Calculated properties

When a neutral Zn-on-Te antisite defect in trigonal Cd₃ZnS₃Te in P3m1, No. 156 (supercell size: 32 atoms, reference: pure elements) is calculated with r2SCAN+rVV10+SOC (remark: doubtful: it includes the strain energy of another functional's geometry), the E_f is 2.5 eV.
We ran PET-OMat-S+D3(BJ) (machine-learned potential) on an isolated sheet of monoclinic Ga₄TeSeS₂ in Pm, No. 6 (N = 2 layers) and found that its energy of cleavage is 0.3 J/m2.
We ran DFT (r2SCAN) on a neutral Ca-on-Ba antisite in BaCaZn2Ge2 in P-3m1 (24-atom cell) and found that its mean radial displacement of the defect's first coordination shell (positive outward) is -0.059 Å and its maximum host-atom displacement Δr_max is 0.075 Å.
When tetragonal La₂Pt₄Ga₃Si in P-4m2, No. 115 is calculated with hybrid DFT (HSE06), the density of states N(E) averaged over approximately E_F ± 0.4 eV is 0.454 states/eV per atom.
When As substituting for O (3-fold site) in ScIn2AlO6 in C2/m (1 in 24) is calculated with DFT (PBEsol), the M_tot per cell is 1 μB and the maximum atom-resolved spin moment is 0.294 μB.
When orthorhombic SrScCuSeTe₂(1 1 0) in Cmcm, No. 63 (film 11.9 angstroms in thickness) is calculated with TM, the calculated bandgap energy is 0.8 eV.
We ran DFT (PBEsol) on trigonal K₂PdNiH₆(11-20) in P-3m1, No. 164 (film 8.4 angstroms in thickness) and found that its γ_surf is 0.3 J/m2.
We ran DFT (r2SCAN) on Cu-site Zn in trigonal LaCuCdAs₂ in P3m1, No. 156 (1 out of 6) and found that its calculated largest energy gap near the Fermi level is 0.267 eV and its calculated energy gap between occupied and unoccupied states is 0.000 eV.
We ran DFT (r2SCAN) on orthorhombic CrRu₃(0 0 1) in Pmmn, No. 59 (film 9.2 angstroms in thickness) and found that its density of states N(E) averaged over approximately E_F ± 0.2 eV is 0.937 states/eV per atom.
When monoclinic RhPt₈Pd₂ in C2/m, No. 12 is calculated with HSE12s, the density of states N(E) averaged over approximately E_F ± 0.4 eV is 1.163 states/eV per atom.
When rhombohedral ThOHCl in R-3m, No. 166 is calculated with MACE-MPA-0+D3(BJ) (machine-learned potential), the compression modulus is 62 GPa.
When Sb-site Se in monoclinic Al₂AsSb in C2/m, No. 12 (1 out of 18) is calculated with DFT (r2SCAN), the density of states N(E) averaged over approximately E_F ± 0.4 eV is 0.320 states/eV per atom.
We ran SevenNet-l3i5 (machine-learned potential) on a neutral Sn monovacancy in tetragonal Ca₂ZnSn in P4/mmm, No. 123 (supercell size: 32 atoms, reference: pure elements) and found that its E_f is 1.3 eV.
When tetragonal FeF₃ in I4₁/amd, No. 141 is calculated with PBEsol+DMFT, the long-time d-shell moment in the paramagnet (maximum over sites) is 4.798 μB and the instantaneous d-shell moment (maximum over sites) is 4.817 μB.
We ran DFT (r2SCAN) on Ti4SiCN in Cmc21 and found that its V/N is 12 Å3/atom.
When rhombohedral Sn₂HfSiO₆ in R3, No. 146 is calculated with DFT-LDA, the directional harmonic mean hole mass ⟨1/m_h*⟩⁻¹ is 0.475 mₑ.
When tetragonal Ba₇YAu₂Ga₂ in I4/mmm, No. 139 (near configuration) is calculated with DFT (r2SCAN), the d_min(Y–Y) is 3.467 Å.
When orthorhombic Mg₂ZnO₃ in Cmmm, No. 65 is calculated with DD-PBE0, the calculated largest energy gap near the Fermi level is 5.062 eV and the calculated energy gap between occupied and unoccupied states is 5.062 eV.
We ran CAM-B3LYP on P-site In (site 1 of 2) in orthorhombic CdP₂ (1 out of 32) and found that its calculated largest energy gap near the Fermi level is 3.512 eV and its calculated energy gap between occupied and unoccupied states is 3.512 eV. In experiments on undoped CdP2 (P43212), the band gap is 2.02 eV (single crystal, 293 K).
We ran DFT (PBEsol) on orthorhombic CsYHgSe₃(1 1 0) in Cmcm, No. 63 (film 8.1 angstroms in thickness) and found that its ionisation energy is 5.3 eV.
We ran DFT (PBEsol) on a slab model of the (10-10) surface of Mg₂Co₃Ga (film thickness ~8 Å, plane indexed on the ordered lattice, Fe replacing the outermost Co atoms) and found that its density of states N(E) averaged over approximately E_F ± 0.2 eV is 0.880 states/eV per atom, its spin polarization P close to the Fermi level is -42.60 % and its maximum atom-resolved spin moment is 2.393 μB.
When the (100) surface of CaRh2GaSi in I4mm (4.1 Å film) is calculated with DFT (r2SCAN), the γ_surf is 1.7 J/m2.
When Ti substituting for Mn (next to 4 Mn and 4 Sn) in Mn2CoSn in F-43m (1 in 16) is calculated with DFT (r2SCAN) (remark: doubtful: the run may have ended in a false, metastable or unconverged electronic or spin state), the substitution energy E_sub is 0.0 eV.
When orthorhombic ZnSe in Pmmn, No. 59 is calculated with HSE12s, the calculated bandgap energy is 2.6 eV. In experiments on ZnSe (F-43m), the band gap is 2.58 eV (298 K).